delta-Pd₂Al₃ by rev-vdW-DF2 => average DOS within approximately ±0.2 eV of the Fermi level 0.235 states/eV per atom
TiNbB [P3m1] by DFT (r2SCAN) (remark: without LO-TO splitting) => highest-frequency Γ mode without LO–TO splitting 578 cm-1
CdSb₂O₆ [P3̄1m, #162] by DFT (PBEsol) => softest optical mode frequency at q = 0 (negative if unstable) 111.9 cm-1, average κ_L at room temperature 8.197 W m⁻¹ K⁻¹, lattice thermal conductivity perpendicular to the c axis at room temperature 9.856 W m⁻¹ K⁻¹, lattice thermal conductivity κ_L along c at room temperature 4.879 W m⁻¹ K⁻¹, orientation-averaged phonon thermal conductivity at room temperature for isotopically pure material 8.282 W m⁻¹ K⁻¹
TiSiC₂ [P4̄m2, #115], biaxially strained by -1% in the (110) plane by DFT (PBEsol) => arithmetic mean of the Voigt and Reuss shear moduli 72.72 GPa, polycrystalline Young's modulus (Hill) 194.4 GPa, E(ε) − E(0) 1.731 meV/atom, average in-plane stress (σ_xx + σ_yy)/2 (tensile > 0) -2.301 GPa, Poisson's ratio (Voigt–Reuss–Hill average) 0.337
NaN3 [R-3m], +1% uniaxial strain along [11-20] by HSE06@PBE => calculated band-gap energy 5.29 eV
indium(I) iodide [P6₃/mmc, #194] by DFT (PBEsol) => mean atomic volume 39.5 Å³/atom; vs observed: InI (Cmcm): volume 37.20 Å³/atom (diffraction)
YGa₂ [P6/mmm, #191] by PET-OMAD-S (machine-learned potential) => arithmetic mean of the Voigt and Reuss shear moduli 54.07 GPa, polycrystalline Young's modulus (Hill) 130.1 GPa, stiffness matrix element C11 172.9 GPa, stiffness matrix element C12 53.70 GPa, stiffness matrix element C13 32.92 GPa, stiffness matrix element C33 101.2 GPa
CsCl-type PdCu by DFT (r2SCAN) => mean atomic volume 13.2 Å³/atom; vs observed: volume 13.34 Å³/atom (diffraction)
CsAu₃Te₂ [P3̄m1, #164] by DFT (r2SCAN) => m_h* (harmonic average over directions) 0.943 mₑ
HfTaC₂ [P6̄m2, #187] by MACE-MPA-0 (machine-learned potential) => softest optical mode frequency at q = 0 (negative if unstable) 129.4 cm-1
aluminum arsenide, biaxially strained by -0.75% in the (001) plane by MACE-MPA-0 (machine-learned potential) => E(ε) − E(0) 0.814 meV/atom, average in-plane stress (σ_xx + σ_yy)/2 (tensile > 0) -0.745 GPa
ZrVC [R3m, #160], in the unit cell of ZrTiC by DFT (LDA) => average DOS within approximately ±0.2 eV of the Fermi level 0.907 states/eV per atom, average band velocity magnitude at E_F 2.748 10⁵ m/s
hexagonal La2O3 [P-3m1], at 5 GPa by DFT (PBEsol) => softest optical mode frequency at q = 0 (negative if unstable) 111.0 cm-1, average κ_L at room temperature 7.505 W m⁻¹ K⁻¹, lattice thermal conductivity perpendicular to the c axis at room temperature 7.229 W m⁻¹ K⁻¹, lattice thermal conductivity κ_L along c at room temperature 8.056 W m⁻¹ K⁻¹, orientation-averaged phonon thermal conductivity at room temperature for isotopically pure material 7.507 W m⁻¹ K⁻¹
Hf₃MoN₄ [P6̄m2, #187] by DFT (PBEsol) => volumetric mass density 12.98 g/cm³, mean NN distance 2.212 Å, length of lattice vector a 3.055 Å, c 10.88 Å, average distance from the Mo site to its 6 nearest neighbors 2.189 Å
Mg3STe2 [I-4m2] by PET-MAD-S 1.6+D3(BJ) (machine-learned potential) => stiffness matrix element C44 22.08 GPa, Poisson's ratio (Voigt–Reuss–Hill average) 0.332, longitudinal wave velocity of the polycrystalline aggregate 4.325 km s⁻¹, transverse sound velocity v_t of the polycrystalline aggregate 2.170 km s⁻¹, θ_D from elastic constants 235.7 K
MoSi2-type Ti₂Pd by DFT (r2SCAN) => electron-phonon resistivity at 300 K 15.4 μΩ-cm
half-Heusler titanium cobalt antimonide, external pressure of 8 GPa by DFT (PBEsol) (remark: without LO-TO splitting) => highest-frequency Γ mode without LO–TO splitting 288 cm-1; vs observed: TiCoSb (half-Heusler, F-43m) at ambient pressure: highest zone-centre phonon 264 cm⁻¹ (300 K, Raman spectroscopy)
Li₂ClF [P4/mmm, #123] by LAK (remark: doubtful: the cell and its end members may not have kept one structure) => excess enthalpy over a mechanical mixture of Fm3̄m LiCl and Fm3̄m LiF 197.9 meV/atom
AgAuSn₂ [P3̄m1, #164] by MACE-MPA-0 (machine-learned potential) => bulk modulus B 57 GPa
ordered Mg₂Sn₀.₂₅Ge₀.₇₅ [Pm3̄m, #221] by hybrid DFT (HSE06) (remark: doubtful: it includes the strain energy of another functional's geometry) => excess enthalpy over a mechanical mixture of Fm3̄m Mg₂Ge and Fm3̄m Mg₂Sn 13.91 meV/atom
ZrV₂C₃ [I4/mmm, #139] by DFT (PBEsol) => calculated band-gap energy 0.00 eV
beta-cristobalite SiO2 [I-42d], at 4 GPa by mBJ => effective mass of electrons 0.60 mₑ; vs observed: SiO2 (amorphous): electron mass 0.5 m_e (film, tunnelling effective mass, thermally grown thin oxide, Fowler-Nordheim tunnelling)
CdPbS₂ [P4̄m2, #115] by rev-vdW-DF2 => mean atomic volume 31.1 Å³/atom
TaMo2B6 [R-3m] by PET-OMAD-S (machine-learned potential) => arithmetic mean of the Voigt and Reuss shear moduli 173.1 GPa, polycrystalline Young's modulus (Hill) 432.3 GPa, highest phonon frequency at q = 0 for the cell used in the calculation 862.6 cm-1, Poisson's ratio (Voigt–Reuss–Hill average) 0.249, longitudinal wave velocity of the polycrystalline aggregate 7.497 km s⁻¹, transverse sound velocity v_t of the polycrystalline aggregate 4.335 km s⁻¹